DFT (PBEsol) predicts that ThCr2Si2-type LaCo2Si2 (space group I4/mmm) has a lattice parameter a of 3.929 Å, a c-axis lattice parameter of 10.08 Å, a crystal density of 6.678 g cm⁻³ and a ⟨d<sub>NN</sub>⟩ of 2.436 Å. In experiments on LaCo2Si2 (I4/mmm), a = 4.018, c = 10.08 Å (diffraction).
DFT (r2SCAN) gives cubic Sr<sub>2</sub>Si a theoretical VBM–CBM gap of 0.53 eV.
AM05 predicts that β-cristobalite SiO<sub>2</sub> (space group #122) has a ΔE relative to the rutile structure of -114.3 meV per atom.
DFT (PBEsol) gives A7 Sb (under biaxial strain of -2% in the (0001) plane) an electron-phonon resistivity at 300 K of 40.1 μΩ cm. Measurements on unstrained Sb (metallic, R-3m) find a resistivity of 39 μΩ cm (293 K).
DFT (PBEsol) predicts that ZnSiN<sub>2</sub> (space group #156) (under biaxial strain of +2% in the (0001) plane) has a volume per atom of 10.7 Å^3/atom.
DFT (PBEsol) predicts that Pt2Si (space group I4/mmm) (-1.5% biaxial strain in the (001) plane) has a lattice parameter a of 3.870 Å, a c-axis lattice parameter of 6.053 Å, a crystal density of 15.33 g cm⁻³, a ⟨d<sub>NN</sub>⟩ of 2.456 Å, a smallest first-neighbour distance of platinum of 2.456 Å and a maximum distance from Pt to its first-shell neighbors of 3.026 Å. Experiment gives unstrained Pt2Si (ZrH2 type, I4/mmm) a = 3.93, c = 5.92 Å. Experiment gives unstrained Pt2Si (α, ZrH2 type, I4/mmm) a density of 15.196 g/cm³ (at 34 at.% Si, X-ray density).
DFT (PBE) gives rock-salt YSe (space group #225) (under biaxial strain of -1% in the (001) plane) a volume per atom of 23.5 Å^3/atom. When unstrained YSe (Fm-3m) is measured, the volume is 23.19 Å³/atom (diffraction).
DFT (PBE) predicts that RhLiO<sub>2</sub> (space group #166) (remark: without LO-TO splitting) has a highest Γ-point phonon frequency of 832 cm^-1.
SCAN predicts that rock-salt MgSe has an E<sub>form</sub> of -1.43 eV/atom. Experiment gives MgSe (Fm-3m) a formation enthalpy of -272 kJ/mol, or -1.41 eV/atom (NaCl type (B1), 298 K).
PET-OMAD-S (machine-learned potential) predicts that antifluorite Be2B (space group Fm-3m) has an isotropic aggregate V<sub>P</sub> of 12.52 km s⁻¹, a polycrystalline shear wave velocity of 8.161 km s⁻¹ and a Debye temperature derived from elastic moduli of 1338 K. Experiment gives it a longitudinal speed of sound of 12 km/s (ceramic, ultrasonic velocity) and a transverse speed of sound of 8 km/s (ceramic, contains BeO and BeB2 impurities, some porosity).
hybrid DFT (HSE06) gives CuPt-ordered GaInP<sub>2</sub> (space group #160) a theoretical minimum vertical band gap of 1.567 eV. In the lab, it shows a band gap of 1.85 eV (CuPt-ordered, 298 K, ordered alloy, smallest gap observed).
DFT (PBEsol) predicts that fcc Al has a volume per atom of 16.2 Å^3/atom. In experiments on it, the volume is 16.60 Å³/atom (diffraction).
DFT (PBEsol) gives CsCl-type MgRh (space group #221) a crystal density of 7.208 g cm⁻³, a ⟨d<sub>NN</sub>⟩ of 2.670 Å, a lattice parameter a of 3.083 Å and an average Mg-site bond length (8 nearest neighbors) of 2.670 Å. In experiments on MgRh (Pm-3m), a = 3.099 Å (X-ray powder diffraction).
mBJ gives Ga<sub>2</sub>ScYN<sub>4</sub> (space group #99) (remark: doubtful) a m<sub>e</sub>* of 0.43 m₀.
DFT (LDA) predicts that La<sub>4</sub>AsP<sub>3</sub> (space group #221) has a theoretical VBM–CBM gap of 0.00 eV.
DFT (PBEsol) predicts that Mo<sub>3</sub>Ta (space group #123) has a stiffness matrix element C33 of 459.3 GPa, a stiffness matrix element C44 of 99.91 GPa, an isotropic Poisson ratio (VRH) of 0.308, an isotropic aggregate V<sub>P</sub> of 5.845 km s⁻¹, a polycrystalline shear wave velocity of 3.080 km s⁻¹ and a Debye temperature derived from elastic moduli of 408.1 K.
HSE06@PBE predicts that rock-salt PbSe (space group #225) has a theoretical VBM–CBM gap of 0.63 eV. Measurements on it find a band gap of 0.27 eV (approximate).
DFT (PBEsol) predicts that SnKP (space group #186) has a crystal density of 3.623 g cm⁻³, a ⟨d<sub>NN</sub>⟩ of 2.810 Å, a lattice parameter a of 3.969 Å, a c-axis lattice parameter of 12.68 Å and an average P-site bond length (3 nearest neighbors) of 2.622 Å.
DFT (PBEsol) gives TaHf<sub>2</sub>C<sub>2</sub>N (space group #164) an E<sub>form</sub> of -1.29 eV/atom.
MACE-MPA-0 (machine-learned potential) gives GaAl<sub>2</sub>N<sub>3</sub> (space group #139) a volume per atom of 8.8 Å^3/atom.
DFT (PBEsol) predicts that zinc-blende BP has a volume per atom of 11.6 Å^3/atom. Experiment gives it a volume of 11.77 Å³/atom (diffraction).
BLYP predicts that NbTaP<sub>2</sub> (space group #123) (remark: doubtful: it includes the strain energy of another functional's geometry) has an E<sub>form</sub> of -0.41 eV/atom.
WC gives Al<sub>2</sub>BeC<sub>2</sub> (space group #164) a m<sub>e</sub>* of 0.38 m₀.
DFT (PBEsol) gives RbCs<sub>3</sub>Br<sub>4</sub> (space group #221) an E<sub>form</sub> of -1.90 eV/atom.
MACE-MPA-0 (machine-learned potential) gives L10 GaTi (space group #123) a volume per atom of 15.7 Å^3/atom.
DFT (PBEsol) predicts that hexagonal La2O3 (space group P-3m1) has a lattice parameter a of 3.910 Å, a c-axis lattice parameter of 6.045 Å, a crystal density of 6.760 g cm⁻³, a ⟨d<sub>NN</sub>⟩ of 2.421 Å, a smallest first-neighbour distance of oxygen of 2.351 Å and a maximum distance from O to its first-shell neighbors of 2.701 Å. When La2O3 (P-3m1) is measured, a = 3.937, c = 6.13 Å (hexagonal) and the density is 6.51 g/cm³ (hexagonal, X-ray).
DFT (PBEsol) gives SnMgN<sub>2</sub> (space group #166) a static k value of 22.0.
GW (G₀W₀@PBE) gives alpha-CsCl (space group #221) (at a pressure of 6 GPa) a theoretical VBM–CBM gap of 7.26 eV. As measured, CsCl (CsCl type, Pm-3m) at ambient pressure has a band gap of 8.3 eV (mostly low-temperature values).
PET-OMAD-S (machine-learned potential) gives SnAuPd (space group #139) an E<sub>form</sub> of -0.32 eV/atom.
DFT (r2SCAN) predicts that B32 InNa has a lowest optical phonon frequency at Γ (imaginary shown as negative) of 105.1 cm^-1, an electron-phonon coupling strength λ of 0.230 and an electronic mean free path at T = 300 K of 18.22 nm.
DFT (r2SCAN) predicts that WHf<sub>2</sub>CN<sub>2</sub> (space group #156) has an E<sub>form</sub> of -0.94 eV/atom.
PBEsol+D3(BJ) gives fluorite-type HgF<sub>2</sub> a volume per atom of 14.0 Å^3/atom. In the lab, it shows a volume of 14.17 Å³/atom (diffraction).